First-principles data

We ran HSE06 on CuAl2-type AgIn<sub>2</sub> (-4.5% biaxial strain in the (110) plane, other dimensions held) and found that its lowest optical phonon at the zone centre (negative if imaginary) is 56.91 cm⁻¹.

We ran r²SCAN on BaCo<sub>2</sub>Si<sub>2</sub> (space group I4/mmm) (remark: without LO-TO splitting) and found that its highest zone-center phonon frequency is 404 cm⁻¹.

When ordered Hf<sub>0.5</sub>Ti<sub>1.5</sub>NbN<sub>3</sub> (space group P312) is calculated with LDA, the volume is 10.3 Å³ per atom.

We ran vdW-DF3-opt2 on AgInC<sub>4</sub>N<sub>4</sub> (space group P-43m) (remark: doubtful) and found that its hole mass (harmonic mean over directions) is 7.780 m_e.

When Pd2Ga3 (space group P-3m1) (on the lattice of Pd2Al3) is calculated with r²SCAN (remark: without LO-TO splitting), the highest zone-center phonon frequency is 228 cm⁻¹.

We ran optB88-vdW on ordered KIn<sub>0.5</sub>Ga<sub>0.5</sub>H<sub>2</sub> (space group Amm2) and found that its volume is 20.0 Å³ per atom.

We ran PBEsol on ordered In<sub>0.5</sub>Ga<sub>0.5</sub>P<sub>0.75</sub>Sb<sub>0.25</sub> (space group R3m) and found that its formation energy is -0.19 eV per atom.

When RbLiMgS2 (space group I-4m2) is calculated with LAK, the formation energy is -1.61 eV per atom.

When Mg<sub>3</sub>PdZn<sub>2</sub> (space group P4/mmm) is calculated with PET-MAD-S 1.6 (machine-learned potential), the bulk modulus is 62 GPa.

When V<sub>2</sub>Ir<sub>3</sub>Mg (space group P4/mmm) is calculated with TM, the formation energy is -0.44 eV per atom.

When TiS<sub>3</sub> (space group Cmcm) (+1.5% biaxial strain in the (010) plane) is calculated with GFN1-xTB (tight binding) (remark: doubtful: it relaxed to a cell whose proportions differ from the given one's by over 8%), the volume is 16.5 Å³ per atom. Experiment gives unstrained TiS3 (P21/m) a volume of 18.12 Å³/atom (293 K, diffraction).

When RbYS2 (space group P63/mmc) (+2.25% biaxial strain in the (10-10) plane) is calculated with HSE06+BSE, the binding energy of the lowest direct exciton is 0.573 eV, the energy of the lowest bright exciton is 3.391 eV and the refractive index at 589 nm with excitons is 2.373.

When Mg<sub>4</sub>IrPtIn<sub>2</sub> (space group P-6m2) is calculated with PBEsol (remark: without LO-TO splitting), the highest zone-center phonon frequency is 307 cm⁻¹.

When Ca<sub>2</sub>IrGaN (space group P4/mmm) is calculated with vdW-DF-cx, the density of states within about 0.2 eV of the Fermi level is 0.488 states/eV per atom.

We ran SevenNet-0 (machine-learned potential) on InVO<sub>4</sub> (space group F-43m) (remark: without LO-TO splitting) and found that its highest zone-center phonon frequency is 940 cm⁻¹. In experiments on InVO4 (Cmcm), the highest zone-centre phonon is 918 cm⁻¹ (Raman).

When CdSc<sub>3</sub>N (space group Pm-3m) is calculated with SCAN, the formation energy is -1.20 eV per atom.

When InAl<sub>3</sub>N<sub>3</sub>Sb (space group Pm) is calculated with PET-OMAD-S (machine-learned potential), the bulk modulus is 82 GPa.

When ordered Sn<sub>0.125</sub>Ge<sub>0.125</sub>Si<sub>0.75</sub> (space group Cm) is calculated with MACE-MPA-0 (machine-learned potential), the formation energy is 0.06 eV per atom.

When Nb<sub>5</sub>Ag (space group Cmmm) is calculated with r²SCAN, the volume is 17.8 Å³ per atom.

When ordered Mg<sub>0.75</sub>Zn<sub>0.25</sub>S<sub>0.75</sub>Te<sub>0.25</sub> (space group Pm) is calculated with LDA, the calculated band gap is 1.81 eV.

We ran HSE06 on Sr<sub>2</sub>Ta<sub>2</sub>O<sub>7</sub> (space group Cmcm) and found that its calculated smallest direct gap is 4.462 eV. Experiment gives it a band gap of 4.6 eV (powder).

We ran rVV10 on AuC<sub>4</sub>N<sub>3</sub> (space group Ima2) (remark: doubtful: it relaxed to a cell whose proportions differ from the given one's by over 8%) and found that its calculated smallest direct gap is 3.110 eV.

When CaMgRh<sub>2</sub>O<sub>2</sub> (space group Fmmm) is calculated with AM05, the formation energy is -1.06 eV per atom.

When TaTi<sub>3</sub>Ge<sub>2</sub> (space group I4mm) is calculated with PET-OMAD-S (machine-learned potential) (remark: without LO-TO splitting), the highest zone-center phonon frequency is 348 cm⁻¹.